First-principles data

crystal  symmetry  system  theory  remark  result  experiment
trigonal Ba2TiWS6  P-3m1, #164  -  HSE06  -  calculated bandgap 0.0 eV  -
Zr7Sb  P-6m2  -  r2SCAN+rVV10  -  magnetic moment per atom 0.0 μ_B/atom  -
cubic LiPdTe  F-43m, #216  -  r2SCAN with the coupling to phonons  -  γ (r2SCAN) 5.56 mJ/(mol K²)  -
hexagonal InTe (indium monotelluride)  P6_3/mmc, #194  -  r2SCAN  -  m_h* along the heaviest direction 1.07 m₀; energy separation to the next band at the valence band maximum 1.00 eV; smallest vertical gap to the next band up among states near the conduction band edge 0.58 eV; minimum VB1–VB2 splitting over states near the VBM 0.87 eV; electron effective mass averaged in the layer plane from r2SCAN 0.31 m₀  InTe (tetragonal, I4/mcm): hole mass 0.26 m_e
cubic CaAgSb  F-43m, #216  -  a learned potential, at 300 K with vibrations, on a structure that the potential relaxed and DFT didn't  -  volume at 300 K from a machine-learned potential including vibrational effects 25.90 Å³ per atom  CaAgSb (Pnma): volume 24.75 Å³/atom (diffraction)
orthorhombic PaRuSn  Pnma, #62  -  PBEsol, from the Fermi surface  -  ⟨ω_p⟩ 2.87 eV  -
NaPd3H  Pm-3m  compare: mixture  PBEsol  -  volume V from the PBE functional revised for solids (PBEsol) 12.82 Å³ per atom; PBEsol formation enthalpy ΔH_f at 0 K -0.107 eV atom⁻¹  -
hexagonal KCu3Sb5  P6/mmm, #191  -  r2SCAN  -  mean atomic volume 26 Å³ per atom  -
tetragonal ThSb2 (thorium diantimonide)  P4/nmm, #129  -  r2SCAN  -  E_form -0.9 eV atom⁻¹  -
tetragonal Ag2PbI4  I422, #97  -  r2SCAN  -  E_form -0.4 eV atom⁻¹  -
hexagonal TiNbS2  P-6m2, #187  -  r2SCAN  -  mean atomic volume 15 Å³ per atom  -
hexagonal Hf3V2Si3C  P6_3/mcm, #193  -  r2SCAN+rVV10  the magnetic order is undecided  largest atomic magnetic moment 0.48 Bohr magnetons; magnetisation μ_0M 0.00 T; spin polarization ratio at the Fermi energy (absolute value) 0.0 %; min(E_non-FM) − E_FM 0.0 meV per magnetic atom  -